crystal & symmetry & case & theory & remark & result & experimental value \\
\hline
BaZrAl$_4$Ge$_4$ & P2/m & -0.5% biaxial strain in the (001) plane & DFT-PBE & - & calculated band gap 0.00 eV & - \\
Ge$_2$ZrTiO$_6$ & Fm$\bar{3}$m & - & DFT-PBE & - & formation energy -2.04 eV/atom & - \\
ZnAuGaO$_4$ & R3m & - & PBE+D3 & - & density of states within about 0.2 eV of the Fermi level 0.260 states/eV per atom & - \\
VNbO$_4$ & Cmmm & - & DFT-r2SCAN & - & density of states within about 0.2 eV of the Fermi level 0.355 states/eV per atom; spin polarisation near the Fermi level 96.27 %; largest spin moment on one atom 1.466 μB & - \\
InGaN$_2$ & P3m1 & -2.4% uniaxial strain along [1-100] & DFT-PBE & - & lattice constant a 3.345 Å; lattice constant c 11.17 Å; density 6.418 g/cm³; mean distance to the nearest neighbour 2.027 Å; shortest distance from Ga to its first shell of neighbours 1.945 Å; longest distance from Ga to its first shell of neighbours 2.048 Å & - \\
InGa3As3Sb & Amm2 & +3% shear strain between [010] and [100] & SevenNet-0 (machine-learned potential) & without LO-TO splitting & highest zone-center phonon frequency 210 cm-1 & - \\
LuSH & P4/nmm & on the lattice of LaSH & DFT-PBE & - & hole mass (harmonic mean over directions) 0.609 m_e & - \\
Sb$_4$TeSe & P$\bar{3}$m1 & +0.75% uniaxial strain along [0001] & DFT-PBEsol & - & volume 28.8 Å³/atom & - \\
LaMnFeGe2 & I-4m2 & - & DFT-PBE & - & net magnetic moment 0.50 μB/atom & - \\
WMoSe$_4$ & - & two-dimensional structure, +2% biaxial strain in its plane & revTPSS & - & ionization energy 5.42 eV & - \\
Li$_2$Si$_2$O$_5$ & Ccc2 & +2% biaxial strain in the (001) plane & DFT-PBEsol & - & lattice constant a 5.950 Å; lattice constant b 14.98 Å; lattice constant c 4.737 Å; density 2.360 g/cm³; mean distance to the nearest neighbour 1.698 Å; shortest distance from Si to its first shell of neighbours 1.599 Å & Li2Si2O5 (orthorhombic, Ccc2): a = 5.807, b = 14.582, c = 4.773 Å (diffraction, on the paper's own axes); unstrained Li2Si2O5 (orthorhombic, Ccc2): density 2.454 g/cm³ \\
HfTi$_3$N$_2$ & Pmn2$_1$ & +1.2% biaxial strain in the (001) plane & PET-OMAD-S (machine-learned potential) & - & energy relative to the unstrained cell 4.061 meV/atom; mean in-plane stress, positive in tension 4.114 GPa & - \\
SiSn & P3m1 & -2% biaxial strain in the (11-20) plane & DFT-PBEsol & - & lattice constant a 4.161 Å; lattice constant c 10.28 Å; density 4.656 g/cm³; mean distance to the nearest neighbour 2.493 Å; shortest distance from Si to its first shell of neighbours 2.329 Å; longest distance from Si to its first shell of neighbours 2.573 Å & - \\
CuBiS2 & R3m & - & DFT-PBE & - & formation energy -0.10 eV/atom & CuBiS2 (Pnma): formation enthalpy -138.2 kJ/mol, or -0.3581 eV/atom (298 K, EMF) \\
Y$_3$FeIr$_5$ & R$\bar{3}$ & - & DFT-PBE & - & lattice constant a 7.776 Å; lattice constant c 18.86 Å & - \\
Ta$_2$Nb$_3$N$_5$ & P$\bar{6}$m2 & - & PET-MAD-S 1.6 (machine-learned potential) & - & bulk modulus 280 GPa & - \\